Crystal & Space group & Case & Method & Remark & Result & measured \\
\hline
tetragonal AgAlMg2S4 & I-42m, No. 121 & - & DD-r²SCANH with spin-orbit coupling & - & DD-r²SCANH direct–fundamental gap difference E_g,dir − E_g 0.21 eV & - \\
rhombohedral Al4As4CdSe & R3m, No. 160 & - & r²SCAN & - & density 4.18 g/cc; decomposition energy (negative if stable) 11 meV/atom; cohesive energy of the solid 3.59 eV/atom & - \\
tetragonal O10Sn3Ti2(100) surface & P-421m, No. 113 & - & r²SCAN & - & surface formation energy 1.21 J/m² & - \\
alpha-CuI2O6 & - & - & r²SCAN+U+rVV10 & - & shear modulus 23 GPa; modulus of elasticity 58 GPa & - \\
monoclinic O6Sr2WZn(010) surface & P21/c, No. 14 & - & r²SCAN & - & surface formation energy 1.01 J/m² & - \\
NH4BAsO4F & Cc & (010) surface & r²SCAN+rVV10 & a learned potential puts a cut that couldn't be used 0.08 J/m² lower & electron affinity at the semilocal level 2.51 eV; semilocal ionization energy 7.98 eV & - \\
tetragonal SnTa8(210) surface & I4/mmm, No. 139 & - & PBEsol & - & surface formation energy 2.34 J/m² & - \\
Mg7HgZn56O64 & Cm & - & r²SCAN & - & magnetization M 0.00 μB/atom & - \\
hexagonal Ag3Sr7(10-10) surface & P63mc, No. 186 & - & r²SCAN & - & surface formation energy 0.43 J/m² & - \\
tetragonal RuTa4(121) surface & I4/m, No. 87 & - & r²SCAN+rVV10 & - & surface formation energy 3.08 J/m² & - \\
hexagonal Nb3Te4 & P63/m, No. 176 & - & PBEsol & - & compression modulus 69 GPa & bulk modulus = 70 GPa (synchrotron powder X-ray diffraction in a diamond anvil cell) \\
CuMg3Hg12S16 & I-43m & - & r²SCAN+rVV10 & - & magnetization M 0.00 μB/atom & - \\
monoclinic Bi5S2Se5(001) surface & C2/m, No. 12 & - & r²SCAN & - & ΔE_ads of undissociated H2O at the r²SCAN level -0.39 eV & - \\
monoclinic CuNdS2 & P21/c, No. 14 & - & an optimally tuned hybrid (PBE-based) & 4f levels left out & calculated lowest direct band gap minus fundamental band gap from the optimally tuned hybrid 0.00 eV; tuned short-range Hartree–Fock exchange fraction 27.8 %; ⟨r²⟩ − ⟨r⟩² of the Wannier function used for tuning 2.47 Å² & - \\
orthorhombic HfN4Zr3 & Cmmm, No. 65 & - & r²SCAN & - & density 8.83 g/cc; decomposition energy (negative if stable) 33 meV/atom; cohesive energy of the solid 7.25 eV/atom; Fermi-level density of states 0.32 per eV per atom & - \\
monoclinic Co(HCO2)2·2H2O & P21/c, No. 14 & neutral oxygen vacancy defect, oxygen chemical potential at its upper limit & r²SCAN+U & - & energy of formation 3.71 eV & - \\
CuZn2AlS4 & I-42m & (101) surface & r²SCAN+rVV10 & - & surface formation energy 0.80 J/m² & - \\
L12 ScPd3 & Pm-3m & - & r²SCAN with the RPA's correction & - & RPA-corrected average energy of a set of vacancies 1.97 eV & - \\
NiGa2O4 & Imma & (211) surface & r²SCAN & may be polar & surface formation energy 1.67 J/m² & - \\
Pd6Ag3Ge & P21/m & - & r²SCAN & - & V/N 15.7 Å³ per atom & - \\
monoclinic Cd16Hg16O31S & Cm, No. 8 & - & r²SCANh & - & magnetization M 0.00 μB/atom & - \\
orthorhombic Ca5Sb2Te2 & Cmce, No. 64 & - & r²SCAN+rVV10 & - & density 4.15 g/cc; decomposition energy (negative if stable) 33 meV/atom; cohesive energy of the solid 3.92 eV/atom & - \\
tetragonal GeHfO4 & I41/amd, No. 141 & spin-unpolarized & r²SCAN & - & density 7.51 g/cc; cohesive energy of the solid 6.40 eV/atom & - \\
tetragonal Ba3O5Ti & I4/mcm, No. 140 & - & HSE06 & - & calculated electronic band gap 4.17 eV & - \\